Formula & Space group & System & Theory & Volume [Å³ per atom] & experiment \\
\hline
yttrium sulfofluoride & Pnma & -1% (001) biaxial strain & r²SCAN & 20.2 & unstrained YSF (P63/mmc): volume = 19.88 Å³/atom (diffraction) \\
Cs$_2$GaScO$_4$ & P2/m & - & MACE-MPA-0 (machine-learned potential) & 16.0 & - \\